DFT results

With r²SCAN, we obtain for Mn3FeCo4 in No. 123 a volume of 11 Å³/atom. With r²SCAN+rVV10, we obtain for Cu3SnTe4 in No. 121 a volume of 27 Å³/atom. Calculations on La2AlGe6 in No. 38 (spin polarization neglected) with r²SCAN yield a volume of 23 Å³/atom. Calculations on Zn2GeS4 in I-42m with r²SCAN yield a volume of 21 Å³/atom. With r²SCAN, we obtain for YRh2Si in No. 194 a volume of 17 Å³/atom. With r²SCAN, we obtain for TiTaSi in No. 69 a volume of 16 Å³/atom. With r²SCAN, we obtain for Ti6Ge5 in No. 72 a volume of 16 Å³/atom. In experiments on it, the volume is 16.00 Å³/atom (diffraction). With r²SCAN, we obtain for Nb4B3C2 in No. 63 a volume of 11 Å³/atom. Experimentally, it has a volume of 10.55 Å³/atom (diffraction). Calculations on MnAl3 in No. 194 with r²SCAN yield a volume of 15 Å³/atom. With r²SCAN, we obtain for ScHfZr in No. 63 a volume of 23 Å³/atom. Calculations on Y2MgNi16 in No. 160 with r²SCAN yield a volume of 12 Å³/atom. With r²SCAN, we obtain for Hf2NiAl3 in No. 166 a volume of 16 Å³/atom. Calculations on MnFe2Co3 in No. 123 with r²SCAN yield a volume of 12 Å³/atom. With r²SCAN, we obtain for NdNiGe3 in Cmmm a volume of 19 Å³/atom. Calculations on SrP3 in C2/m with r²SCAN+rVV10 yield a volume of 22 Å³/atom. Calculations on Zr2IrZn in No. 225 with PBEsol yield a volume of 18 Å³/atom.